First-principles data

At the r²SCAN level, monoclinic ThC2 shows a volume of 15.7 Å³ per atom. Experiment gives it a volume of 14.69 Å³/atom (diffraction).

According to rVV10, monazite LaPO4 has a volume of 13.1 Å³ per atom. As measured, it has a volume of 12.79 Å³/atom (diffraction).

At the DD-r2SCANH with spin-orbit coupling level, β-GaS (on the r2SCAN+rVV10 structure) shows a calculated least direct gap of 3.26 eV. As measured, it has a smallest direct gap of 2.8 eV (298 K, approximate one-photon absorption edge).

At the r2SCAN0 level, marcasite CrSb2 shows a spin moment of Cr of 3.60 μB. In experiments on CrSb2 (Pnnm), the ordered moment is 1.94 μB (marcasite/loellingite type, for Cr, 4 K, neutron diffraction).

According to PBE0, antimonselite (Sb2Se3) has a calculated least direct gap of 2.14 eV. As measured, it has a smallest direct gap of 1.17 eV (orthorhombic, 298 K).

At the HSEsol level, Mn3O4 (space group I41/amd, tetragonal) shows an elastic constant C33 of 181 GPa, an elastic constant C44 of 56.9 GPa and an elastic constant C66 of 27.3 GPa.

According to r2SCAN+U with independent particles and HSE06's gap, where absorption reaches 1 per μm, red bronze KMo3O9 (space group C2/m) (on the r2SCAN+U structure) has a calculated optical gap of 1.12 eV.

At the revPBE+D3 level, Cr3C2 (space group Pnma) shows a spin moment of Cr of 0.00 μB and a spin moment of C of 0.00 μB.